Calculated properties

- Hf3Nb4C3N4 in Cm: r²SCAN lattice constant a 10.57 Å, lattice constant b 3.192 Å, lattice constant c 9.499 Å, density 10.40 g/cm³, mean distance to the nearest neighbour 2.209 Å, β of the conventional cell 95.54 °
- Zr2NbCo in I-42m: PBE lattice constant a 10.46 Å, lattice constant c 5.399 Å
- Fe3AlH in Pm-3m, ferromagnetic configuration: PBEsol lattice constant a 3.636 Å, density 6.753 g/cm³, mean distance to the nearest neighbour 1.969 Å
- CrVS4 in P2/m, -2% isotropic strain within the (001) plane: PBE+D3(BJ) lattice constant a 5.310 Å, lattice constant b 3.134 Å, lattice constant c 5.685 Å, density 4.057 g/cm³, mean distance to the nearest neighbour 2.304 Å, shortest distance from V to its first shell of neighbours 2.309 Å
- LaBi2 in Cmce: PBE lattice constant a 6.588 Å, lattice constant b 6.494 Å, lattice constant c 18.84 Å, density 9.176 g/cm³, mean distance to the nearest neighbour 3.210 Å
- W2Re2Se7Te in Pm, ε_[100] = +3%, uniaxial: PBE+D3(BJ) lattice constant a 5.989 Å, lattice constant b 3.221 Å, lattice constant c 12.87 Å, density 9.502 g/cm³, mean distance to the nearest neighbour 2.538 Å, shortest distance from Se to its first shell of neighbours 2.479 Å
- KCdSb in P4/nmm, +2% isotropic strain within the (001) plane: PBEsol lattice constant a 4.883 Å, lattice constant c 8.032 Å, density 4.738 g/cm³, mean distance to the nearest neighbour 3.177 Å, shortest distance from Sb to its first shell of neighbours 2.965 Å, longest distance from Sb to its first shell of neighbours 2.965 Å [experimental value: unstrained KCdSb (tetragonal, P4/nmm): a = 4.778, c = 8.277 Å (powder XRD)]
- FePtPdNi in Pmm2, +2.4% isotropic strain within the (001) plane: PBE lattice constant a 3.847 Å, lattice constant b 3.902 Å, lattice constant c 11.10 Å, density 12.44 g/cm³, mean distance to the nearest neighbour 2.636 Å, shortest distance from Ni to its first shell of neighbours 2.565 Å
- orthorhombic lithium magnesium nitride, -4.5% isotropic strain within the (100) plane: PBEsol lattice constant a 7.335 Å, lattice constant b 3.323 Å, lattice constant c 4.765 Å, density 2.588 g/cm³, mean distance to the nearest neighbour 2.027 Å, shortest distance from Mg to its first shell of neighbours 2.081 Å [experimental value: LiMgN (Pnma): a = 7.159, b = 3.507, c = 5.014 Å (powder, on the paper's own axes); unstrained LiMgN (antifluorite type): density 2.41 g/cm³]
- Y4Sc3InN8 in P2/m: PBEsol lattice constant a 5.728 Å, lattice constant b 3.325 Å, lattice constant c 10.99 Å, density 5.766 g/cm³, mean distance to the nearest neighbour 2.311 Å, β of the conventional cell 99.37 °
- CaIn2Si2 in P4mm, ε_[001] = +0.5%, uniaxial: PBEsol lattice constant a 4.345 Å, lattice constant c 7.190 Å, density 3.987 g/cm³, mean distance to the nearest neighbour 2.778 Å, shortest distance from Si to its first shell of neighbours 2.688 Å, longest distance from Si to its first shell of neighbours 3.169 Å
- Hf6NiSb2 in P-62m, -1% biaxial strain in the (0001) plane: PBEsol lattice constant a 7.546 Å, lattice constant c 3.608 Å, density 12.81 g/cm³, mean distance to the nearest neighbour 2.764 Å, shortest distance from Ni to its first shell of neighbours 2.555 Å, longest distance from Ni to its first shell of neighbours 2.555 Å [experimental value: unstrained Hf6NiSb2 (P-62m): a = 7.64, c = 3.641 Å (polycrystal, powder XRD)]